DFT results

We ran HSE06 hybrid DFT on hexagonal diamond silicon ((10-10) plane strained biaxially by -3%) (remark: doubtful: the step to a band edge, which was taken from another method's bands, may not hold here) and found that its calculated minimum direct band gap is 1.225 eV. When unstrained Si (Fd-3m) is measured, the smallest direct gap is 3.37 eV (0 K, at Gamma point).
We ran PET-MAD-S 1.6+D3(BJ) (machine-learned potential) on BiSbTe5 (Cm) (-1% [010] uniaxial strain) and found that its ΔE vs. the undeformed cell is 0.474 meV/atom and its uniaxial tensile stress (negative in compression) is -0.422 GPa.
When α-SnSe (Pnma) (-1.6% uniaxial strain along [100]) is calculated with r2SCAN+rVV10, the a-axis lattice constant is 11.39 Å, the lattice parameter b is 4.122 Å, the c is 4.615 Å, the density ρ is 6.059 g/cm3, the avg. NN distance r_NN is 2.752 Å and the shortest bond length from Se to its first coordination sphere is 2.752 Å. In the lab, SnSe (orthorhombic Pnma layered) shows a = 11.48, b = 4.15, c = 4.43 Å (ceramic, 300 K, Pnma setting, XRD, on the paper's own axes). In the lab, unstrained SnSe (orthorhombic, Pnma) shows a density of 6.18 g/cm³.
When GaVF6 (R-3) (+2.25% equibiaxial strain in (0001), other strain components zero) is calculated with HSE12s, the calculated electronic band gap is 4.95 eV.
We ran PBEsol+D3(BJ)-ATM on Be2SSe (I-42d) (P = 12 GPa) and found that its calculated electronic band gap is 2.40 eV.
When Cu2TlAlSe4 (I-42m) is calculated with DFT (PBEsol), the volume is 23.1 Å3/atom.
We ran HSE06 hybrid DFT on Ag2HgCl2Br2 (C2) (+2.25% shear strain between [001] and [010]) and found that its calculated electronic band gap is 2.55 eV.
We ran r2SCAN meta-GGA on Ca122 (P-3m1) (remark: not the ground state) and found that its density ρ is 5.201 g/cm3, its avg. NN distance r_NN is 2.536 Å, its a-axis lattice constant is 3.921 Å, its c is 7.234 Å and its average distance from the Fe site to its 4 nearest neighbors is 2.460 Å.
We ran r2SCAN meta-GGA on Na2TeSOF4 (Cm) and found that its volume is 16.9 Å3/atom.
When BiZr2 (I4/mmm) is calculated with DFT (PBEsol) (remark: without LO-TO splitting), the highest-frequency Γ mode without LO–TO splitting is 245 cm⁻¹.
When TaGa2AsO8 (Cmmm) is calculated with HSE06 hybrid DFT, the calculated minimum direct band gap is 3.012 eV.
We ran HSE06 hybrid DFT on Nb3TiC4 (Pm-3m) and found that its lowest zone-centre optic mode frequency (negative when imaginary) is 227.8 cm⁻¹.